Simulation summary

At the DFT (PBEsol) level, Ga2AlPSb2 [Imm2] shows a hole mass (harmonic mean over directions) of 0.126 m_e, a shear modulus (Hill average) of 35.72 GPa, a Young's modulus (Hill average) of 89.83 GPa, a Poisson's ratio (Hill average) of 0.258 and a Vickers hardness (empirical estimate) of 5.393 GPa. According to evGW0@PBEsol, ZnCaLi$_2$Rb$_2$Se$_4$ [No. 21] has a calculated smallest direct gap of 3.974 eV. According to r2SCAN meta-GGA, ordered HgS$_{0.2}$Se$_{0.2}$Te$_{0.6}$ [No. 160] (-2% uniaxial strain along [0001]) has an energy relative to the unstrained cell of 2.130 meV/atom and a uniaxial stress, positive in tension of -1.040 GPa. According to r2SCAN meta-GGA, HgPbS$_2$ [No. 26] has a density of 6.552 g/cm³, a mean distance to the nearest neighbour of 2.594 Å, a lattice constant a of 4.169 Å, a lattice constant b of 8.965 Å, a lattice constant c of 6.400 Å and a mean distance from the Pb site to its 4 nearest neighbours of 2.909 Å. According to r2SCAN meta-GGA, GaYCaSi [No. 38] has an electron-phonon coupling constant λ of 0.432 and an electrons' mean free path at 300 K of 4.506 nm. According to r2SCAN meta-GGA, NaLi2BrI2 [I4/mmm] has a lowest optical phonon at the zone centre (negative if imaginary) of 39.11 cm⁻¹, a mean electronic relative permittivity of 3.406, a long-wavelength refractive index (mean over directions) of 1.845 and a birefringence (extraordinary less ordinary index) of -0.018. At the optB86b-vdW level, PtNiB2 [Pmn2_1, orthorhombic] (at the lattice parameters of CoNiB2) shows a density of states within about 0.2 eV of the Fermi level of 0.346 states/eV per atom. At the r2SCAN meta-GGA level, Sn$_3$Ge$_2$Si [No. 119] shows a lowest optical phonon at the zone centre (negative if imaginary) of 56.87 cm⁻¹. According to PET-MAD-S 1.6 (machine-learned potential), ordered Si$_{2.5}$GeSn$_{0.5}$C [No. 160] has a volume of 17.3 Å³/atom. According to DFT (PBEsol), CdSrBaB$_2$O$_6$ [No. 8] has a lowest optical phonon at the zone centre (negative if imaginary) of 83.79 cm⁻¹, a mean electronic relative permittivity of 3.575 and a long-wavelength refractive index (mean over directions) of 1.891. At the SOGGA level, LiBSe$_2$ [No. 122] shows a calculated smallest direct gap of 1.853 eV. At the r2SCAN meta-GGA level, ordered AlP$_{0.2}$As$_{0.2}$Sb$_{0.6}$ [No. 160] shows a formation energy of -0.37 eV/atom. At the HSE06 hybrid DFT level, Pd2CuZn [C2/m] shows a density of states within about 0.2 eV of the Fermi level of 0.312 states/eV per atom and a mean Fermi velocity of 8.290 10⁵ m/s. According to HISS+SOC, Mo$_7$V [No. 123] has a volume of 15.0 Å³/atom. At the r2SCAN meta-GGA level, trizinc dinitride [No. 194] shows a volume of 11.6 Å³/atom. According to DFT-LDA, RhAgW$_2$ [No. 25] has a density of states within about 0.2 eV of the Fermi level of 0.670 states/eV per atom and a mean Fermi velocity of 4.146 10⁵ m/s. According to r2SCAN+D3(BJ), niobium disilicide [No. 63] has a volume of 14.7 Å³/atom. When NbSi2 (P6222) is measured, the volume is 14.60 Å³/atom (diffraction). At the PBEsol+SOC level, ZnAl$_5$V$_2$ [No. 65] shows a density of states within about 0.4 eV of the Fermi level of 0.470 states/eV per atom. At the evGW@r2SCAN level, Ga$_3$Sr$_3$Ge$_2$SbO$_{14}$ [No. 150] (+3% biaxial strain in the (0001) plane, other dimensions held) shows a calculated band gap of 5.90 eV. At the HSE06 hybrid DFT level, PtNb$_2$ [No. 140] shows an elastic constant C33 of 469.8 GPa, an elastic constant C44 of 109.3 GPa, a Poisson's ratio (Hill average) of 0.303, a longitudinal speed of sound in a polycrystal of 5.576 km/s, a transverse speed of sound in a polycrystal of 2.962 km/s and an elastic Debye temperature of 379.5 K. At the HSE06 hybrid DFT level, YCu4Ag [F-43m] (on the lattice of YPd4Ag) shows a lowest optical phonon at the zone centre (negative if imaginary) of 70.88 cm⁻¹. At the HSE06 hybrid DFT level, MoCs$_2$OF$_5$ [No. 107] shows a volume of 22.3 Å³/atom. According to MACE-MPA-0 (machine-learned potential), V$_4$NbHf [No. 216] has a lowest optical phonon at the zone centre (negative if imaginary) of 113.7 cm⁻¹. At the r2SCAN+SOC level, TiAu$_2$BaTe$_4$ [No. 23] shows a volume of 33.9 Å³/atom.